* C4H14Cl2CoN2O6 (space group P21/c): r2SCAN volume 10 Å³/atom; vs experimental value: volume 9.65 Å³/atom (293 K, diffraction)
* CrCa2O4 (space group I4/mmm, no. 139), +4.5% shear strain between [110] and [001]: LAK DOS near E_F (about ±0.2 eV) 0.350 states/eV per atom, spin polarization P close to the Fermi level 100 %, maximum spin magnetic moment on a single atom 2.011 μB
* orthorhombic PVO4 (space group Cmcm, no. 63), spins parallel: optPBE-vdW (remark: doubtful: the cell isn't fully relaxed) DOS near E_F (about ±0.4 eV) 0.366 states/eV per atom, spin polarization P close to the Fermi level 99.99 %, maximum spin magnetic moment on a single atom 1.875 μB; vs experimental value: PVO4 (Cmcm): ordered moment 0.8 μB (for V, 2 K, neutron powder diffraction)
* SnSi3S8 (space group C2): r2SCAN calculated minimum direct energy gap 2.725 eV
* MgHg2SeTe2 (space group P3m1, no. 156): MS2 (remark: doubtful: the gap is so narrow that the bands may be crossed or inverted) calculated minimum direct energy gap 0.133 eV
* Rb3CsP2Br10 (space group Pmm2, no. 25), at 1.5 GPa: PBEsol hole effective mass m_h* harmonically averaged over directions 1.373 mₑ
* NiPt2CoFe2 (space group P4mm, no. 99): EAM (force field) volume 12 Å³/atom
* MgGeO3 ilmenite: mBJ hole effective mass m_h* harmonically averaged over directions 2.347 mₑ
* MoSrO4 (space group I41/a, no. 88), at 16 GPa: HSE06 volume 13 Å³/atom; vs experimental value: MoSrO4 (I41/a) at ambient pressure: volume 14.59 Å³/atom (diffraction)
* Al3Co5 (space group P3m1, no. 156), on the lattice of Cu5Al3: EAM (force field) bulk elastic modulus 91 GPa
* W3Ta2C2N3 (space group P3m1, no. 156): PBEsol volume 10 Å³/atom
* Cu5Ag2 (space group R-3m, no. 166): r2SCAN ρ 9.516 g/cc, average nearest-neighbour interatomic distance 2.554 Å, lattice constant a 2.681 Å, lattice parameter c 44.85 Å, minimum Ag–neighbor distance d_min 2.681 Å
* Al2SSe2 (space group Cc, no. 9): HSE06 (remark: doubtful: it includes the strain energy of another functional's geometry) ΔH_f -1.1 eV/atom
* Zn4PbS4Te (space group Imm2, no. 44): r2SCAN volume 24 Å³/atom
* Pd2WSe6 (space group C2/m, no. 12): rVV10 calculated energy gap 0.0 eV
* zinc-blende MgSe: PBEsol volume 26 Å³/atom
* Pd8Ge (space group I4/mmm, no. 139): PBEsol DOS near E_F (about ±0.2 eV) 1.124 states/eV per atom, Voigt–Reuss–Hill shear modulus 42.94 GPa, VRH Young's modulus 120.2 GPa, elastic modulus C11 297.0 GPa, elastic modulus C12 125.4 GPa, elastic modulus C13 181.0 GPa
* AgLi3H4Se4 (space group P2, no. 3): PBEsol volume 18 Å³/atom
* Al4P3Bi (space group I-42m, no. 121): r2SCAN ρ 3.726 g/cc, average nearest-neighbour interatomic distance 2.418 Å, lattice constant a 5.683 Å, lattice parameter c 11.31 Å, average Al-site bond length (4 nearest neighbors) 2.462 Å
* PbSr2H8 (space group C2/m, no. 12): r2SCAN volume 15 Å³/atom
* GeSc2Te4 (space group I-4m2, no. 119): LDA (remark: doubtful: the gap is so narrow that the bands may be crossed or inverted) calculated energy gap 0.1 eV
* SiAsS3 (space group C2/m): r2SCAN+rVV10 ΔH_f -0.5 eV/atom
* NiPdPtFe5 (space group Amm2, no. 38), -0.5% biaxial strain in the (001) plane: MACE-MPA-0 (machine-learned potential) volume 13 Å³/atom
* NbWAu8 (space group P4/m): PBEsol ΔH_f 0.2 eV/atom